HfGeSi₂O₈ [#44] by GGA-PBE => mean atomic volume 9.7 A^3/atom
In8P3As2Sb3 [Pm], -3% biaxial strain in the (100) plane by GGA-PBEsol => largest In–ligand distance in the first coordination shell 2.775 angstrom, lattice strain perpendicular to the (100) planes 1.969 %
ZnGeN2 [P3m1], +0.75% biaxial strain in the (0001) plane by LAK => mean atomic volume 12.2 A^3/atom; vs measured: unstrained ZnGeN2 (Pna21): volume = 11.40 Å³/atom (diffraction)
HScO₂ [#205] by GGA-PBEsol => ρ_calc 3.723 g/cm³, average distance from each atom to its closest neighbor 1.442 angstrom, a 5.181 angstrom, average of the 6 shortest interatomic distances from the Sc site 2.134 angstrom; vs measured: HScO2 (orthorhombic, Cmcm): density = 3020 kg/m³
kesterite copper nickel tin sulfide, (001) in-plane biaxial strain of -0.75% by GGA-PBEsol => mean atomic volume 18.3 A^3/atom
BiSc₃N₄ [#12] by GGA-PBE => CBM effective mass 0.52 m_0
InAlPSb [#25] by PBE0 => theoretical E_g (direct) 1.416 eV
TaTiMoP3 [P3m1] by GGA-PBEsol => ρ_calc 7.806 g/cm³, average distance from each atom to its closest neighbor 2.465 angstrom, a 3.229 angstrom, unit-cell parameter c 9.841 angstrom, average of the 6 shortest interatomic distances from the Ti site 2.490 angstrom
PdNiGe₂ [#31], (001) in-plane biaxial strain of +3.6% by GGA-PBE => a 3.682 angstrom, lattice parameter b 5.832 angstrom, unit-cell parameter c 5.841 angstrom, ρ_calc 8.219 g/cm³, average distance from each atom to its closest neighbor 2.454 angstrom, shortest Pd–X distance (X in the first shell) 2.454 angstrom
sodium antimonate [#63] by vdW-DF2 (remark: doubtful: it includes the strain energy of another functional's geometry) => formation energy per atom -1.37 eV/atom
Mg₈S₅Se₃ [#156] by HSE03 => theoretical E_g 3.47 eV
Cd3STe2 [Cm], +1.2% biaxial strain in the (001) plane by r²SCAN => largest S–ligand distance in the first coordination shell 2.655 angstrom, lattice strain perpendicular to the (001) planes -1.070 %
HfZr₃O₈ [#38], (001) in-plane biaxial strain of -1.5% by PET-OMat-S+D3(BJ) (machine-learned potential) => E(ε) − E(0) 9.038 meV per atom, average in-plane normal stress (+ tensile, − compressive) -8.766 GPa
ZnSiSe₃ [#8], pressurized to 1 GPa by rVV10 => harmonic average of the effective mass of holes over crystal directions 0.501 m_0
Li2Ga [Cmcm], +1% biaxial strain in the (010) plane by PET-OMat-S (machine-learned potential) => mean atomic volume 15.7 A^3/atom; vs measured: unstrained Li2Ga (Cmcm): volume = 15.83 Å³/atom (diffraction)
Fe2Co2BC [Pm], -1.5% uniaxial strain along [100] by GGA-PBEsol => mean atomic volume 9.2 A^3/atom
β-Si3N4 [P63/m], +1.6% biaxial strain in the (11-20) plane by GFN1-xTB (tight binding) => mean atomic volume 11.5 A^3/atom; vs measured: unstrained Si3N4 (P63/m): volume = 10.40 Å³/atom (295 K, diffraction)
alpha-potassium bifluoride [#140], uniaxial strain ε = -1.5% along [110] by LDA => mean atomic volume 12.1 A^3/atom; vs measured: unstrained KHF2 (I4/mcm): volume = 13.68 Å³/atom (diffraction)
orthorhombic cesium lead chloride [#62], at the lattice parameters of CsPbBr₃ by GGA-PBEsol => theoretical E_g (direct) 3.400 eV
Sc₃InN₄ [#166], uniaxial strain ε = +2.4% along [0001] by WC => CBM effective mass 0.40 m_0
TiSn₃S₃Se₅ [#156], (0001) in-plane biaxial strain of +1% by vdW-DF-cx => theoretical E_g 0.20 eV
MoN [P63/mmc], -1.6% biaxial strain in the (10-10) plane by GGA-PBE => near-Fermi-level density of states (DOS, window half-width ≈ 0.2 eV) 0.386 states/eV per atom, E(ε) − E(0) 12.36 meV per atom, average in-plane normal stress (+ tensile, − compressive) -12.58 GPa
Pt₃Cu [#187] by r²SCAN (remark: doubtful: it includes the strain energy of another functional's geometry) => formation energy per atom -0.05 eV/atom
Al₂CS [#160] by SevenNet-l3i5+D3(BJ) (machine-learned potential) => modulus of rigidity (Hill average) 52.78 GPa, VRH Young's modulus 136.9 GPa, elastic constant C11 237.7 GPa, elastic constant C12 102.6 GPa, elastic constant C13 42.89 GPa, elastic constant C33 183.3 GPa
indium [#220], (001) in-plane biaxial strain of -1% by GGA-PBEsol (remark: doubtful: the k-mesh, or the interpolation on it, may be too coarse) => near-Fermi-level density of states (DOS, window half-width ≈ 0.2 eV) 0.491 states/eV per atom
Al₂NP [#156] by GGA-PBE (remark: without LO-TO splitting) => highest phonon wavenumber at q = 0 (without LO–TO splitting) 628 cm⁻¹
Li₃SbNi₂O₆ [#12], C2/m ordering, 56% unlike pairs by SCAN (remark: doubtful: it includes the strain energy of another functional's geometry) => formation energy per atom -1.82 eV/atom
CsCu₂Cl₃ [#63] by GGA-PBE => ρ_calc 3.544 g/cm³, average distance from each atom to its closest neighbor 2.542 angstrom, a 9.954 angstrom, lattice parameter b 13.13 angstrom, unit-cell parameter c 5.252 angstrom, mean first-shell distance at the Cl site 2.404 angstrom; vs measured: a = 9.498, b = 11.887, c = 5.594 Å (diffraction, on the paper's own axes)
B₆N₅As [#155] by HSE06@PBE => theoretical E_g 2.41 eV
SnPt₂S₆ [#164] by HSE => theoretical E_g (direct) 1.702 eV
ZrLi [#129] by r²SCAN => ρ_calc 3.746 g/cm³, average distance from each atom to its closest neighbor 2.994 angstrom, a 3.137 angstrom, unit-cell parameter c 8.843 angstrom, average of the 14 shortest interatomic distances from the Li site 3.292 angstrom
sphalerite-type cadmium telluride, uniaxial strain ε = -0.5% along [001] by r²SCAN => E(ε) − E(0) 0.106 meV per atom, uniaxial stress σ (positive in tension) -0.115 GPa